First-principles data

* NbMoCo<sub>6</sub> (No. 187): MACE-MPA-0 (machine-learned potential) (remark: without LO-TO splitting) maximum zone-center phonon frequency (no LO-TO splitting) 257 cm⁻¹
* SiGe (No. 187), +1.5% biaxial strain in (10-10), no Poisson relaxation: PET-MAD-S 1.6 (machine-learned potential) (remark: without LO-TO splitting) maximum zone-center phonon frequency (no LO-TO splitting) 446 cm⁻¹ [observed: Si0.5Ge0.5 (diamond-type random alloy, Fd-3m): highest zone-centre phonon 490 cm⁻¹ (film, 300 K, Raman scattering)]
* RhCo3Ni2Ga6 (I4/mmm): MACE-MPA-0 (machine-learned potential) (remark: without LO-TO splitting) maximum zone-center phonon frequency (no LO-TO splitting) 236 cm⁻¹
* NbCo<sub>2</sub>Si (No. 225): PBEsol (remark: without LO-TO splitting) maximum zone-center phonon frequency (no LO-TO splitting) 289 cm⁻¹
* UPtCu<sub>4</sub> (No. 216): MACE-MPA-0 (machine-learned potential) (remark: without LO-TO splitting) maximum zone-center phonon frequency (no LO-TO splitting) 280 cm⁻¹
* Ag3AuSe2 (R32): SevenNet-l3i5 (machine-learned potential) (remark: without LO-TO splitting) maximum zone-center phonon frequency (no LO-TO splitting) 217 cm⁻¹
* Ti<sub>3</sub>Mo<sub>5</sub> (No. 123): PET-OMat-S (machine-learned potential) (remark: without LO-TO splitting) maximum zone-center phonon frequency (no LO-TO splitting) 265 cm⁻¹
* AgMnF₃ (No. 221): PET-OMat-S (machine-learned potential) (remark: without LO-TO splitting) maximum zone-center phonon frequency (no LO-TO splitting) 439 cm⁻¹
* ScSiGe (No. 63): PBEsol (remark: without LO-TO splitting) maximum zone-center phonon frequency (no LO-TO splitting) 336 cm⁻¹
* LiPrS<sub>2</sub> (No. 166): MACE-MPA-0 (machine-learned potential) (remark: without LO-TO splitting) maximum zone-center phonon frequency (no LO-TO splitting) 269 cm⁻¹
* Cd2Hg3S3Se2 (R-3m): MACE-MPA-0 (machine-learned potential) (remark: without LO-TO splitting) maximum zone-center phonon frequency (no LO-TO splitting) 211 cm⁻¹
* La<sub>2</sub>AlO<sub>2</sub> (No. 139): MACE-MPA-0 (machine-learned potential) (remark: without LO-TO splitting) maximum zone-center phonon frequency (no LO-TO splitting) 409 cm⁻¹
* MnZnCd<sub>2</sub>In<sub>3</sub> (No. 12): MACE-MPA-0 (machine-learned potential) (remark: without LO-TO splitting) maximum zone-center phonon frequency (no LO-TO splitting) 167 cm⁻¹
* NbVN (P4/nmm): MACE-MPA-0 (machine-learned potential) (remark: without LO-TO splitting) maximum zone-center phonon frequency (no LO-TO splitting) 508 cm⁻¹
* BaPbTa<sub>2</sub>Se<sub>6</sub> (No. 123): MACE-MPA-0 (machine-learned potential) (remark: without LO-TO splitting) maximum zone-center phonon frequency (no LO-TO splitting) 240 cm⁻¹
* TiNi<sub>5</sub> (No. 65): PBEsol (remark: without LO-TO splitting) maximum zone-center phonon frequency (no LO-TO splitting) 282 cm⁻¹